hybrid DFT (HSE06) gives Zn4B6O13 (space group I-43m) an E_f of -2.2 eV per atom.
DFT (r2SCAN) gives monoclinic TiV₂N₃ (space group C2/m) an E_f of -1.5 eV per atom.
DFT (r2SCAN) gives Y12MgCo35B24 (space group Cmmm) a ρ of 7.24 g/cm3, a cohesive energy per atom of 5.45 eV per atom and a density of states at the Fermi level of 0.274 per eV per atom.
Measurements on MoO3 (Pnma) find a volume of 12.68 Å³/atom (diffraction). r²SCAN+U predicts that β-molybdic oxide (space group P2₁/c) has a volume per atom of 13 Å³ per atom.
r²SCAN+rVV10 gives tetragonal TlCu₂Te₂ (space group I4/mmm) a Wulff-shape surface energy Σγ_hkl A_hkl/ΣA_hkl of 0.38 J m⁻², a Wulff shape flatness of 1.35, an elongation of the equilibrium crystal habit of 1, an equilibrium morphology sphericity of 0.89 and an E_form (5 nm NP) of -0.105 eV per atom.
DFT (r2SCAN) predicts that tetragonal Ta₅Ge₃ (space group I4/mcm) has a ρ of 14.15 g/cm3, a formation energy with respect to competing phases of 21 meV atom⁻¹, a cohesive energy per atom of 6.82 eV per atom and a density of states at the Fermi level of 0.41 per eV per atom.
DFT (r2SCAN) gives monoclinic RbCrTiO₄ (space group P2₁/m) a site magnetic moment (max.) of 2.38 μ_B, a spontaneous magnetization of 0.00 T and an E(lowest non-FM order) − E(FM) of -8 meV per magnetic atom.
DFT (PBEsol) predicts that rhombohedral Zr₁₅WO₉N₁₆ (space group R3) has a volume per atom of 12 Å³ per atom.
DFT (r2SCAN) gives trigonal Ti₃WAl₂ (space group P3̄m1) a B0 of 152 GPa.
r²SCAN+rVV10 predicts that a (112̄3)-oriented rhombohedral ordered W₁.₅Mo₁.₅Te₄ surface (space group R3) has an E_surf of 0.6 J m⁻².
the study of adsorption in BEEF-vdW (on RPBE's structures) predicts that a (0001)-oriented rhombohedral Pt₁₃Te₁₅ surface (space group R3m) (slab: large) has a Bayesian error estimate for the OH adsorption energy (BEEF-vdW) of 0.11 eV, a Bayesian error estimate for the OOH adsorption energy (BEEF-vdW) of 0.27 eV and a Bayesian error estimate σ for the difference in OH and OOH adsorption energies (BEEF-vdW) of 0.18 eV.
DFT (r2SCAN) gives rhombohedral Hf₂Zr₄Pb₂SnC₄ (space group R3m) a shear elastic modulus of 78 GPa and a Young's modulus E of 189 GPa.
DFT (r2SCAN) predicts that monoclinic Ag₇V₈O₂₄ (space group C2) has a ρ of 4.54 g/cm3, a formation energy with respect to competing phases of 20 meV atom⁻¹, a cohesive energy per atom of 5.09 eV per atom and a density of states at the Fermi level of 0.26 per eV per atom.
DFT (r2SCAN) predicts that NaCuZnTe2 (space group P3m1) has a net magnetization of 0.0 μB per atom.
DFT (r2SCAN) gives LuHfTaN4 (space group P21/c) a volume per atom of 12 Å³ per atom.
DFT (r2SCAN) predicts that a (100)-oriented tetragonal Li₂Rh₂ZnAl₂Si surface (space group P4̄m2) has an E_surf of 1.3 J m⁻².
DFT (PBEsol) gives orthorhombic ReCoB₄ (space group Pmma) a shear elastic modulus of 204 GPa and a Young's modulus E of 503 GPa.
r²SCAN+rVV10 predicts that orthorhombic CdSiN₂ (space group Pna2₁) has a net magnetization of 0.0 μB per atom.
PBEsol, with faces that a learned potential relaxed and DFT didn't predicts that hexagonal KNiV₃O₉ (space group P6̄c2) has an E_form of a 5 nm particle from MLFF-relaxed slabs not re-relaxed in DFT of -2.070 eV per atom.
DFT (r2SCAN) predicts that triclinic Bi₄RuNb₁₁O₃₆ (space group P1̄) has a net magnetization of 0.0 μB per atom.
r²SCAN+U predicts that hexagonal CaNi₃O₆ (space group P6₃/m) has a shear elastic modulus of 59 GPa and a Young's modulus E of 152 GPa.
DFT (r2SCAN) gives Al5Si (space group Cmmm) a mean formation energy of a set of vacancies of 0.37 eV.
Measurements on CsAgUSe3 (Cmcm) find a volume of 29.85 Å³/atom (153 K, diffraction). r²SCAN+rVV10 predicts that orthorhombic CsAgUSe₃ (space group Cmcm) has a volume per atom of 30 Å³ per atom.
DFT (r2SCAN) gives the (0001) surface of Ti3Au2C2 (space group R-3m) a molecular H₂O adsorption energy (DFT, r2SCAN) of -0.25 eV.
DFT (r2SCAN) predicts that VAl12 (space group P63/m) has an E_f of 0.0 eV per atom.
r²SCAN+rVV10 gives cubic Tc₃As₇ (space group Im3̄m) a ρ of 8.15 g/cm3, a formation energy with respect to competing phases of 6 meV atom⁻¹, a cohesive energy per atom of 4.40 eV per atom and a density of states at the Fermi level of 0.44 per eV per atom.
DFT (r2SCAN) gives an interstitial hydrogen atom (Hᵢ) in cubic PtSnTe (space group P2₁3) (remark: may include the filling of a band) a H–host binding energy for a single guest atom of -0.54 eV.
HSE06+D3 gives monoclinic Zn₉O₈(OH)F (space group Cm) a calculated Eg (direct) of 2.56 eV, a ρ of 5.42 g/cm3 and a formation energy with respect to competing phases of 48 meV atom⁻¹.
As measured, AgNbO3 (perovskite type) has a density of 6.782 g/cm³ (X-ray cell volume). DFT (r2SCAN) gives AgNbO3 (space group P21/c) a ρ of 6.62 g/cm3, a formation energy with respect to competing phases of 24 meV atom⁻¹ and a cohesive energy per atom of 5.64 eV per atom.
r²SCANh predicts that trigonal CsSnIO₆ (space group P312) has a net magnetization of 0.0 μB per atom.
r²SCAN+rVV10 predicts that tetragonal SnGe₂S₅ (space group P4₁2₁2) has a volume per atom of 25 Å³ per atom.
r²SCAN+rVV10 gives triclinic Cs₆SbTe₅O₁₁F₇ (space group P1) an E_f of -2.0 eV per atom.